MgCu2WO6 (magnesium copper tungsten oxide) (space group R3) by DFT (r2SCAN) => formation energy -1.75 eV per atom
Ti3NbAl4 intermetallic (space group Pm) by r²SCAN+rVV10 => calculated band gap 0.00 eV
SrSnHgO2Br2 (space group Cm), same cell size and shape as SrSnHgO2Cl2 by DFT (r2SCAN) => ε(0) 13.5
Ti4B3C (space group Cm) by DFT-PBEsol => formation energy -0.85 eV per atom
ordered LiSrBr0.5Cl2.5 (space group P1) by AM05 => electron band mass 0.40 mₑ
stannite-type Cu2CdSnSe4, +1.5% uniaxial strain parallel to [001] by DFT (r2SCAN) => cell volume per atom 24.6 Å^3/atom [experimental value: unstrained Cu2CdSnSe4 (I-42m): volume = 24.26 Å³/atom (diffraction)]
SrSn2Se3 (space group P-3m1) by DFT-PBEsol => single-crystal elastic constant C33 77.78 GPa, single-crystal elastic constant C44 44.92 GPa, VRH Poisson's ratio 0.267, polycrystalline longitudinal sound velocity 4.025 km s⁻¹, transverse sound velocity vt of the polycrystalline aggregate 2.271 km s⁻¹, elastic Debye temperature θD 248.1 K
TiNb2N3 (titanium niobium nitride) (space group Cm) by DFT-PBEsol => formation energy -1.41 eV per atom